First-principles data

InCl<sub>2</sub>Br (space group C2/m, monoclinic), +1.5% [010]/[001] shear strain by rVV10 -> E<sub>strain</sub> 0.181 meV per atom, τ 0.136 GPa
Sc<sub>4</sub>S<sub>3</sub>O<sub>4</sub> (space group Amm2, orthorhombic) by HSE06 -> E<sub>f</sub> -2.91 eV per atom
Ni<sub>2</sub>SnSb (space group P-6m2, hexagonal) by WC -> mean atomic volume 16.8 Å³ per atom
Ta4CuPtAl4 (space group Amm2) by LDA (remark: doubtful: it includes the strain energy of another functional's geometry) -> E<sub>f</sub> -0.33 eV per atom
BaSrBiSbO<sub>6</sub> (space group R3, rhombohedral) by PBEsol (remark: without LO-TO splitting) -> highest Γ-point phonon frequency 652 cm^-1
TaCo<sub>2</sub>Al (space group Fm-3m, cubic), uniaxial [110] strain of -2.25% by HSE06 -> computed bandgap energy 0.00 eV
HgBe<sub>3</sub>S<sub>2</sub>Te<sub>2</sub> (space group P3m1, trigonal) by PBEsol -> electronic density of states near the Fermi level (within about 0.2 eV) 0.233 states/eV per atom
BeCdGeS4 (space group I-4) by HSE06 -> computed bandgap energy 3.36 eV
LuSbO4 (space group I41/a) by vdW-DF2 (remark: doubtful: the cell is unstable against strain in DFT) -> elastic stiffness c44 32.79 GPa, VRH Poisson's ratio 0.348, polycrystalline P-wave velocity 4.975 km/s, transverse acoustic velocity v<sub>T</sub> in polycrystalline form 2.403 km/s, Debye temperature Θ<sub>D</sub> from the average sound velocity 340.5 K
NiAs-type ScTe (space group P6<sub>3</sub>/mmc, hexagonal), uniaxial [1-100] strain of +1% by LDA (remark: doubtful) -> Fermi velocity averaged over the Fermi surface 3.126 10⁵ m/s
wurtzite BeTe by HSE06 -> computed E<sub>g</sub>^dir 3.537 eV; vs measured: BeTe (F-43m): smallest direct gap = 4.2 eV
BaMgSbF (space group P4/nmm) by DD-r²SCANH -> computed bandgap energy 2.16 eV
Al2BP3 (space group P3m1) by WC -> mean atomic volume 17.5 Å³ per atom
TaMoAu<sub>2</sub> (space group Cmmm, orthorhombic) by r²SCAN -> mass density 16.67 g/cm³, mean nearest-neighbour distance 2.782 Å, a 5.564 Å, unit-cell edge length b 8.594 Å, lattice constant c 2.795 Å, mean bond length between the Au site and its 12 nearest neighbours 2.874 Å
Mg3HgZn4Se8 (space group P3m1) by PBEsol -> CBM effective mass 0.09 mₑ
Ag2ScBO4 (space group I-4), +3.6% shear strain between [100] and [001] by PBEsol -> E<sub>strain</sub> 0.406 meV per atom, τ 0.448 GPa
ordered VPtS<sub>3</sub>Te<sub>0.5</sub>Se<sub>0.5</sub> (space group Cm, monoclinic) by MS1 -> electronic density of states near the Fermi level (within about 0.4 eV) 0.158 states/eV per atom, degree of spin polarisation around E<sub>F</sub> 45.05 %, maximum local spin moment 1.263 μB
ordered Ge<sub>0.5</sub>Si<sub>5.5</sub>C (space group R3m, rhombohedral) by PBEsol -> elastic stiffness c33 247.3 GPa, elastic stiffness c44 55.55 GPa, VRH Poisson's ratio 0.259, H<sub>V</sub> (empirical estimate) 8.587 GPa, polycrystalline P-wave velocity 7.922 km/s, transverse acoustic velocity v<sub>T</sub> in polycrystalline form 4.516 km/s
K<sub>2</sub>GaYO<sub>4</sub> (space group P2/m, monoclinic) by r²SCAN+rVV10 -> mean atomic volume 13.9 Å³ per atom
Na<sub>3</sub>TeF (space group Pm-3m, cubic) by MACE-MPA-0 (machine-learned potential) (remark: without LO-TO splitting) -> highest Γ-point phonon frequency 222 cm^-1
HfFe5 (space group F-43m), at 5 GPa by PET-OMat-S (machine-learned potential) -> mean atomic volume 12.5 Å³ per atom
Ag<sub>2</sub>CuSbSe<sub>4</sub> (space group I-42m, tetragonal) by PET-OMat-S (machine-learned potential) -> E<sub>f</sub> -0.12 eV per atom
NaAg<sub>4</sub>I<sub>5</sub> (space group I4/mmm, tetragonal) by GFN1-xTB (tight binding) -> computed bandgap energy 1.68 eV
AlGa<sub>2</sub>PBi<sub>2</sub> (space group I-4m2, tetragonal) by SevenNet-l3i5 (machine-learned potential) -> Voigt–Reuss–Hill shear modulus 17.12 GPa, Young's modulus E in the Hill approximation 45.65 GPa, elastic stiffness c11 61.66 GPa, elastic stiffness c12 34.62 GPa, elastic stiffness c13 37.93 GPa, elastic stiffness c33 65.84 GPa
ordered Al<sub>1.5</sub>Ga<sub>0.5</sub>S<sub>2</sub>Te (space group Cm, monoclinic) by PBEsol -> Voigt–Reuss–Hill shear modulus 19.94 GPa, Young's modulus E in the Hill approximation 48.26 GPa, highest phonon frequency at q = 0 for the cell used in the calculation 461.2 cm^-1, ΔE<sub>mix</sub> vs. I41md Ga<sub>2</sub>S<sub>2</sub>Te and I41md Al<sub>2</sub>S<sub>2</sub>Te 0.453 meV per atom, VRH Poisson's ratio 0.210, polycrystalline P-wave velocity 3.909 km/s
Hf3Pt2SSe9 (space group P3m1), -1% uniaxial strain along [1-100] by RS-DDH+SOC -> computed bandgap energy 0.54 eV
4H-Ge by r²SCAN -> mean atomic volume 22.8 Å³ per atom; vs measured: Ge (Fd-3m): volume = 22.64 Å³/atom (298 K, diffraction)
ordered In<sub>0.375</sub>Ga<sub>0.625</sub>Se<sub>0.625</sub>S<sub>0.375</sub> (space group P3m1, trigonal), (0001) in-plane biaxial strain of -0.75% by MGGAC -> computed E<sub>g</sub>^dir 2.177 eV
ordered TlBr<sub>0.6</sub>I<sub>0.4</sub> (space group C2/m, monoclinic) by PBEsol -> E<sub>f</sub> -0.82 eV per atom
RbBiOTe (space group R3m, rhombohedral) by r²SCAN+rVV10 -> mean atomic volume 26.6 Å³ per atom
MgZn<sub>5</sub>SSe<sub>5</sub> (space group Cm, monoclinic) by evGW@r²SCAN -> computed E<sub>g</sub>^dir 2.742 eV
Cd<sub>2</sub>OS (space group I-42d, tetragonal) by vdW-DF2 -> E<sub>f</sub> -1.04 eV per atom